Calculated properties

ZrMo3N6 (P63/mcm)
functional: DFT (r2SCAN)
density: 6.52 g/cm³
cohesive energy: 5.90 eV/atom
states at Fermi level: 0.27 per eV per atom

Ba8MgSc3Nb4O24 (Pm-3m)
functional: DFT (r2SCAN)
remark: the magnetic order is undecided
largest atomic moment: 0.06 μB
magnetisation: 0.02 T
size of the spin polarisation at Fermi level: 52 %

Cu3Au-type Mn3Sb
functional: DFT (r2SCAN)
formation energy: -0.07 eV/atom

Zr2Bi (I4/mmm)
functional: r2SCAN+rVV10
net magnetic moment: 0.00 μB/atom

Ag2Nb7O19 (C2)
functional: DFT (r2SCAN)
remark: the magnetic order is undecided
largest atomic moment: 0.36 μB
magnetisation: 0.00 T

RuZn3H (Imma)
functional: DFT (r2SCAN)
formation energy: 0.00 eV/atom

pyrite-type lead dioxide
functional: DFT (r2SCAN)
volume: 12.9 Å³/atom
experimental value: PbO2 (P42/mnm): volume 13.87 Å³/atom (diffraction)

GaAl2Sb3 (Pmn21)
functional: DD-r2SCANH with spin-orbit coupling
theoretical band gap: 1.45 eV